First-principles data

Formula, Space group, Case, observed, Theory, Remark, Result
tetragonal RaAgSF, "P4/nmm, no. 129", +3% uniaxial deformation along [001], -, mBJ, -, me* 0.43 m₀
Ta6W5Nb, Immm, -, -, PBEsol, -, Debye temperature (elastic) 264.6 K
tetragonal ZrNb₂Mn, "P4/mmm, no. 123", -, -, vdW-DF2, -, Debye temperature (elastic) 288.4 K
rhombohedral BaRa₂Ga₃Si₃H₃, "R3, no. 146", in the unit cell of BaRa₂Al₃Si₃H₃, -, r2SCAN, -, mean distance to the closest neighbouring atom 2.154 Å; average first-shell bond length around the Ga site 1.728 Å
tetragonal Sr₂TaO₄, "I4/mmm, no. 139", -1.5% uniaxial deformation along [100], -, PET-MAD-S 1.6 (machine-learned potential), -, elastic strain energy 2.666 meV/atom; applied uniaxial stress (σ > 0 for tension) -3.989 GPa
SbNSe, P21/c, "+2% biaxial strain in the (001) plane, other dimensions held", -, r²SCAN+D3(BJ), -, directional harmonic mean hole mass ⟨1/mh*⟩⁻¹ 0.330 m₀
orthorhombic Sr₄Al₅Ga, "Amm2, no. 38", -, -, HSE06, -, mean atomic volume 30.1 Å^3/atom
NpGa3, P4/mmm, +1.5% uniaxial strain along [110], "unstrained NpGa3 (Pm-3m): ordered moment 1.5 μB (for Np, Mössbauer spectroscopy)", r2SCAN, not the ground state, DOS within ~0.4 eV of EF 0.595 states/eV per atom; max. atomic spin moment ms 3.598 μ_B